Calculated properties

Within SevenNet-l3i5 (machine-learned potential), TiW3Co8 (P-4m2) (remark: without LO-TO splitting) is found to have an ω_max(Γ) of 372 cm^-1. Within r²SCAN, TiCoRhSi (Cmmm) (at 5 GPa) is found to have a volume per atom of 12.3 Å3/atom. Within PET-OMat-S (machine-learned potential), the Sr-Pd-Cu-Zn compound Sr4PdCuZn2 (P-62m) is found to have a bulk modulus B of 30 GPa. Within G0W0+BSE, trirutile Li2TiF6 (at 3 gigapascals) is found to have a binding energy of the first direct exciton of 3.072 eV, a lowest dipole-allowed exciton energy of 7.187 eV and a refractive index at 589 nm including excitonic effects of 1.531. ordered Sr0.2Ba0.8Se0.8S0.2 (Immm) was studied in PET-OMat-S (machine-learned potential), where its Voigt–Reuss–Hill shear modulus equals 22.39 GPa, its isotropic Young's modulus in the Voigt–Reuss–Hill (VRH) scheme equals 56.01 GPa, its VRH Poisson's ratio equals 0.251, its longitudinal acoustic velocity (polycrystalline average) equals 3.822 km s⁻¹, its S-wave velocity of the polycrystalline material equals 2.204 km s⁻¹ and its ΘD (elastic) equals 221.7 K. Within GGA-PBEsol, Nb8Ru (I4/mmm) is found to have a volume per atom of 16.9 Å3/atom. the zirconium titanium aluminum antimonide ZrTi5AlSb2 (Amm2) was studied in GGA-PBEsol, where its E_form equals -0.42 eV per atom. Al4InGaP4As2 (Cm) was studied in B3LYP, where its theoretical VBM–CBM gap equals 2.76 eV. Fe5CoNi2 (I4/mmm) was studied in MACE-MPA-0 (machine-learned potential), where its C11 equals 150.9 GPa, its C12 equals 169.9 GPa, its C13 equals 128.4 GPa, its C33 equals 222.5 GPa and its C44 equals 96.39 GPa. Within PET-OMAD-S (machine-learned potential), ZrAuSn (P-6m2) (remark: without LO-TO splitting) is found to have an ω_max(Γ) of 194 cm^-1. Within rVV10, C7H5P (Pc) (at 1 GPa) is found to have a volume per atom of 10.9 Å3/atom. Within r²SCAN, the molybdenum sulfide Mo2S3 (P2_1/m) (uniaxial [010] strain of +1%) is found to have a volume per atom of 16.8 Å3/atom. Experimentally, unstrained Mo2S3 (P21/m) has a volume of 16.48 Å³/atom (diffraction). Within r²SCAN, Bi2GeTe4 (I-4m2) is found to have an E_form of -0.06 eV per atom. Experimentally, Bi2GeTe4 (R-3m) has a formation enthalpy of -114 kJ/mol, or -0.169 eV/atom. Ca2SF2 (P-3m1) was studied in SevenNet-l3i5 (machine-learned potential), where its Voigt–Reuss–Hill shear modulus equals 34.29 GPa, its isotropic Young's modulus in the Voigt–Reuss–Hill (VRH) scheme equals 86.56 GPa, its C11 equals 98.92 GPa, its C12 equals 37.32 GPa, its C13 equals 41.86 GPa and its C33 equals 106.3 GPa. the rubidium calcium lutetium fluoride RbCaLuF6 (P-6) was studied in PET-MAD-S 1.6 (machine-learned potential) (remark: without LO-TO splitting), where its ω_max(Γ) equals 423 cm^-1. Within r²SCAN, the Hf-Ru-Ni compound Hf3Ru2Ni (I4/mmm) (I4/mmm ordering, 67% unlike pairs) is found to have an E_form of -0.66 eV per atom.